According to r²SCAN, monoclinic Sn2GeSe3 (space group C2/m) (Immm site ordering) has a V/N of 25.5 Å³/atom. At the HSE06+D3 level, orthorhombic O (space group Cmme) shows a V/N of 12.7 Å³/atom. Measurements on unstrained Hf5Ga3 (P63/mcm) find a volume of 19.48 Å³/atom (diffraction). According to GGA-PBEsol, hexagonal Hf5Ga3 (space group P6_3/mcm) ((0001)-plane biaxial strain: +1.6%) has a V/N of 19.6 Å³/atom. At the rev-vdW-DF2 level, Sn3O4 (space group P21/c) (-1.5% biaxial strain in the (100) plane) shows a V/N of 16.4 Å³/atom. At the GFN1-xTB (tight binding) level, monoclinic W2TiS5Te (space group Cm) ((001)-plane biaxial strain: -1%) (remark: doubtful: it relaxed to a cell whose proportions differ from the given one's by over 8%) shows a V/N of 17.0 Å³/atom. At the PET-OMat-S (machine-learned potential) level, tetragonal Ti2RuRhCo2Al2 (space group P-4m2) shows a V/N of 13.3 Å³/atom. Measurements on SrCuSF (P4/nmm) find a volume of 16.94 Å³/atom (diffraction). At the HSE level, tetragonal SrCuSF (space group P4/nmm) shows a V/N of 17.0 Å³/atom. According to GGA-PBEsol, orthorhombic Mg2SSe (space group Pmmn) has a V/N of 18.8 Å³/atom.